Calculated properties

S (sulfur) in P3₂21 (uniaxial strain ∥ [0001]: +1.5%) was studied in r2SCAN+D3(BJ), where its theoretical direct gap Eg,dir equals 2.185 eV.

NiCuLaGe₂ in I4̄m2 (using the LaCuAuGe₂ cell parameters) was studied in HSE06, where its theoretical E_gap equals 0.00 eV.

Within r2SCAN, Hf2TaNb3C4 in C2 is found to have a density of 10.38 g cm⁻³, a mean nearest-neighbour (NN) spacing of 2.201 Å, a cell length a of 5.419 Å, a unit cell dimension b of 9.862 Å, a lattice parameter c of 5.417 Å and a β (conventional cell) of 107.1 degrees.

Within PBEsol, NbTiGe₄ in F222 is found to have a lowest zone-center optical phonon frequency (negative if imaginary) of 95.96 cm^-1, a λ of 0.350 and an electron mean free path at 300 K of 10.42 nm.

Within HSEsol, Sc3InN4 in C2/m is found to have a theoretical E_gap of 1.98 eV.

Ga₂Cs₂BrCl₅ in P1 (biaxially strained by +2% in the (001) plane) was studied in HSE06, where its theoretical E_gap equals 4.77 eV.

KRbSe in P4₂/mmc was studied in r2SCAN, where its theoretical E_gap equals 2.20 eV.

Within MACE-MPA-0 (machine-learned potential), PtSr₂O₄ in Cmmm is found to have a mean atomic volume of 17.0 Å³ per atom.

Within PBEsol, IrMn₇ in I4/mmm (remark: doubtful) is found to have a S-wave velocity of the polycrystalline material of 3.579 km s⁻¹ and a Debye temperature ΘD from the average sound velocity of 525.9 K.

La₄GeP in P4/mmm was studied in r2SCAN, where its density equals 5.942 g cm⁻³, its mean nearest-neighbour (NN) spacing equals 3.089 Å, its cell length a equals 5.069 Å, its lattice parameter c equals 7.170 Å and its average nearest-neighbor distance at the 10-coordinate La site equals 3.393 Å.

Within r2SCAN, AgBa₂P in R3̄m is found to have a hole effective mass (harmonic mean over directions) of 1.110 m₀.

CuS (copper(II) sulfide) in F4̄3m was studied in OFR2, where its mean atomic volume equals 17.0 Å³ per atom. Experiment gives CuS (P63/mmc) a volume of 17.01 Å³/atom (diffraction).

Within LDA, TlSe-type In₀.₅Ga₀.₅Te in I4/mcm is found to have a formation enthalpy of -0.28 eV/atom.

Within PET-MAD-S 1.6 (machine-learned potential), CuAgPtHf in I4̄m2 is found to have a mean atomic volume of 15.9 Å³ per atom.

TaAlGe in P4/nmm (using the MgTaGe cell parameters) was studied in HSE06, where its density of states within about 0.2 eV of the Fermi energy equals 0.402 states/eV per atom.

Within r2SCAN+SOC, TiIr7 in Fm-3m (-1% biaxial strain in the (001) plane) is found to have a density of states within about 0.2 eV of the Fermi energy of 0.611 states/eV per atom, an energy difference ΔE with respect to the unstrained lattice of 5.725 meV atom⁻¹ and a mean in-plane normal stress in the tension-positive convention of -6.588 GPa.